Calculated properties

According to PBEsol+SOC, Fe5Al3 (Im-3m, cubic) (+2% biaxial strain in the (001) plane) has an electronic density of states near the Fermi level (within about 0.2 eV) of 1.036 states/eV per atom, a largest single-site spin moment (m_max) of 2.162 μ_B and a maximum absolute site-resolved orbital moment m_orb of 0.047 μ_B. According to PBEsol, HfNbV2N4 (P4/mmm, tetragonal) has an electronic density of states near the Fermi level (within about 0.2 eV) of 0.719 states/eV per atom, a near-EF spin polarization of 21.25 % and a largest single-site spin moment (m_max) of 0.521 μ_B. At the HSEsol level, cyclododecasulfur (S) (at 1.5 GPa) shows a computed minimum direct band gap of 3.075 eV. At the PBEsol level, NaBeAs (P63/mmc) (+1% biaxial strain in the (10-10) plane) (remark: without LO-TO splitting) shows a top zone-centre optical mode of 580 1/cm. At the BEEF-vdW level, LiBi2NbO6 (R3) (remark: doubtful) shows an effective mass of electrons of 1.23 m₀. According to PBEsol, Cu2GaFeO4 (P-6m2, hexagonal) (+2.25% shear strain between [1-100] and [0001]) has an electronic density of states near the Fermi level (within about 0.4 eV) of 0.367 states/eV per atom, a near-EF spin polarization of -91.11 % and a largest single-site spin moment (m_max) of 0.922 μ_B. In experiments on unstrained Mo3Te4 (R-3), the volume is 24.94 Å³/atom (293 K, diffraction). According to r2SCAN, Chevrel-phase Mo3Te4 (-1.6% biaxial strain in the (11-20) plane) has a volume per atom of 26.0 A^3/atom. At the SG4 level, C20H10N4O2 (P-1, triclinic) shows a computed minimum direct band gap of 1.201 eV.